DFT results

formula; space group; case; functional; remark; result; measured
SnAs; -; slab cut parallel to the (10-10) plane, about 10 Å thick, with Au for the outermost As; HSE06; doubtful; N(E) within ~0.2 eV of EF 0.246 states/eV per atom; -
ScZnIn; P63mc; (11-20) facet, 6.7 Å film; BEEF-vdW; -; work function φ 4.40 eV; -
CoPdGe4; R-3m; -; HSE06; -; N(E) within ~0.4 eV of EF 0.256 states/eV per atom; -
Fe; Fm-3m; -; WC; doubtful; calculated E_gap 0.00 eV; Fe (Im-3m): band gap 0 eV (a metal, no gap)